Simulation summary

With TM, we obtain for Co4Ni [No. 71] a net moment of 1.48 μB per atom. With r2SCAN, we obtain for the (110) Ti2CoCu surface [No. 99] (8.6 Å thin film) (remark: doubtful) a net moment of 0.08 μB per atom. Calculations on the (10-10) Co7Ni2 surface [No. 162] (11.0 Å thin film) with PBEsol yield a net moment of 1.45 μB per atom. With HSEsol, we obtain for WFe2Ni [I-4m2] a net moment of 0.98 μB per atom. With PBEsol, we obtain for the (11-20) CoCu surface [No. 166] (7.4 Å thin film) a net moment of 0.83 μB per atom. With vdW-DF2, we obtain for a two-dimensional crystal of Hf2VS2Se4 [No. 8] (N = 2 layers) a net moment of 0.12 μB per atom. With AM05, we obtain for CrPd4Au4 [No. 139] (remark: not the ground state) a net moment of 0.41 μB per atom. Calculations on the (010) surface of FeBi2HfO6 [P21/c] (12.0 Å film) with r2SCAN yield a net moment of 0.40 μB per atom. With r2SCAN-L, we obtain for rocksalt PuAs a net moment of 2.49 μB per atom. In the lab, it shows a saturation moment per atom of 0.175 μB. With PBEsol, we obtain for the (010) surface of VNiGe [Pnma] (5.4 Å film) (remark: doubtful) a net moment of 0.27 μB per atom. With PBEsol, we obtain for a (001)-oriented film of NiGaO3 (approximately 9 Å in thickness, {0001}-oriented in the parent hexagonal frame, indium in place of the outermost gallium) a net moment of 0.20 μB per atom. With HSE03, we obtain for the (110) Fe5PtPd3Ni surface [No. 99] (3.7 Å thin film) a net moment of 1.94 μB per atom. With PBEsol, we obtain for the (100) Pr2NBi surface [No. 129] (4.6 Å thin film) a net moment of 1.00 μB per atom. Calculations on the (110) NbFe2In surface [No. 225] (4.3 Å thin film) with r2SCAN+SOC yield a net moment of 1.06 μB per atom. Calculations on the (100) CeAu4Zn2 surface [No. 139] (10.4 Å thin film) with r2SCAN yield a net moment of 0.15 μB per atom. With PBEsol, we obtain for the (110) surface of HfMnIr2 [Fm-3m] (6.7 Å film) a net moment of 0.99 μB per atom. Calculations on the (11-20) MnFe2Ni surface [No. 187] (4.9 Å thin film) with r2SCAN yield a net moment of 2.73 μB per atom. Calculations on the (001) CuZn2P2O8 surface [No. 2] (12.3 Å thin film) with HSE06 yield a net moment of 0.08 μB per atom. With MS-B86bl, we obtain for a (001)-oriented film of ZrTiSn (~8 Å thick, indexed on the ordered crystal's axes) a net moment of 0.37 μB per atom. Calculations on the (100) Ti4NbGa3 surface [No. 140] (10.1 Å thin film) with r2SCAN+D3(BJ)-ATM yield a net moment of 0.48 μB per atom. Calculations on Co2FeSi [Fm-3m] with OFR2 yield a net moment of 1.42 μB per atom. As measured, it has a saturation moment per atom of 1.492 μB (L2_1 Heusler, 5 K, SQUID magnetometry). Calculations on the (11-20) MnPtAl surface [No. 194] (6.4 Å thin film) with r2SCAN yield a net moment of 1.38 μB per atom. With HSE06, we obtain for a (11-20)-oriented film of PdSnSe2 (roughly 8 angstroms thick, using the ordered phase's crystallographic axes, outermost tin atoms replaced by iron) a net moment of 0.33 μB per atom. Calculations on EuMgBi2 [No. 69] with WC yield a net moment of 1.71 μB per atom. Calculations on Cs2RbCr3Se6 [Cm] with PBEsol yield a net moment of 0.75 μB per atom. Calculations on CoPtCuAl5 [No. 99] with PBEsol yield a net moment of 0.02 μB per atom. Calculations on Co10Ni3Pt3 [Imm2] with N12 yield a net moment of 1.21 μB per atom. With vdW-DF-C09, we obtain for the (11-20) Ru2IrCo4 surface [No. 160] (5.2 Å thin film) a net moment of 0.88 μB per atom. Calculations on the (100) Cr2As surface [No. 129] (10.5 Å thin film) with LDA (remark: doubtful) yield a net moment of 0.49 μB per atom. Calculations on the (100) Pu2Pd2In surface [No. 127] (11.1 Å thin film) with LDA (remark: not the ground state) yield a net moment of 2.17 μB per atom. Calculations on Mn2Fe2Pd3 [No. 44] with PBEsol (remark: doubtful) yield a net moment of 0.13 μB per atom. Calculations on the (100) KFeAgF6 surface [No. 5] (8.8 Å thin film) with r2SCAN yield a net moment of 0.44 μB per atom.